{"compound": "monoclinic Cr3Se4", "system": "-2% uniaxial deformation along [010]", "method": "GGA-PBE", "mean atomic volume [Å³ per atom]": 20}
{"compound": "Br2 F2 Ti1", "space_group": "Cmmm", "system": "(010) plane strained biaxially by -1%", "method": "PET-OMAD-S+D3(BJ) (machine-learned potential)", "mean atomic volume [Å³ per atom]": 23}
{"compound": "Ti", "space_group": "Im-3m", "method": "LDA", "mean atomic volume [Å³ per atom]": 16, "experiment": "volume 17.68 Å³/atom (298 K, diffraction)"}
{"compound": "TaNbCo4", "space_group": "R-3m", "system": "+4.5% biaxial strain in the (0001) plane", "method": "MACE-MPA-0 (machine-learned potential)", "mean atomic volume [Å³ per atom]": 13}
{"compound": "Sr2TiSnO6", "space_group": "I4/m", "system": "+1% uniaxial strain along [001]", "method": "SevenNet-l3i5 (machine-learned potential)", "mean atomic volume [Å³ per atom]": 13}
{"compound": "ordered Ge0.5Si0.5O2", "space_group": "Cmmm", "system": "-2.4% uniaxial deformation along [100]", "method": "GGA-PBEsol", "mean atomic volume [Å³ per atom]": 8}
{"compound": "H1 Li4 N1", "space_group": "I41/a", "method": "PBE+D3", "mean atomic volume [Å³ per atom]": 9, "experiment": "volume 9.79 Å³/atom (293 K, diffraction)"}
{"compound": "intermetallic LaCeAl2Sn2", "space_group": "P-6m2", "method": "PET-OMat-S (machine-learned potential)", "mean atomic volume [Å³ per atom]": 26}
{"compound": "Ba3NAs", "space_group": "Pm-3m", "system": "+0.5% uniaxial strain along [111]", "method": "r²SCAN", "remark": "doubtful: two programs disagree under PBEsol", "mean atomic volume [Å³ per atom]": 32}
{"compound": "intermetallic Fe3Pt2Ni3", "space_group": "Pmmm", "system": "(010) plane strained biaxially by +1%", "method": "GGA-PBEsol", "mean atomic volume [Å³ per atom]": 12}
{"compound": "NaBiF2Br2", "space_group": "P4mm", "system": "-1% biaxial strain in the (001) plane", "method": "GGA-PBE", "mean atomic volume [Å³ per atom]": 20}
{"compound": "rocksalt AlSb", "method": "GGA-PBEsol", "mean atomic volume [Å³ per atom]": 23, "experiment": "AlSb (F-43m): volume 28.86 Å³/atom (diffraction)"}
{"compound": "SrCaTiSnO6", "space_group": "Pmmm", "method": "GGA-PBEsol", "mean atomic volume [Å³ per atom]": 12}
{"compound": "cadmium zinc chloride (Cd2ZnCl6)", "space_group": "P-3m1", "system": "+1.5% uniaxial deformation along [11-20]", "method": "PBE+D3(BJ)", "mean atomic volume [Å³ per atom]": 24}
{"compound": "bismuth titanium aluminum oxide (Bi2TiAlO6)", "space_group": "Fm-3m", "system": "P = 6 GPa", "method": "GGA-PBE", "mean atomic volume [Å³ per atom]": 11}
{"compound": "intermetallic ZrTiPd2Sn2", "space_group": "P-4m2", "system": "P = 2 GPa", "method": "PET-MAD-S 1.6 (machine-learned potential)", "mean atomic volume [Å³ per atom]": 20}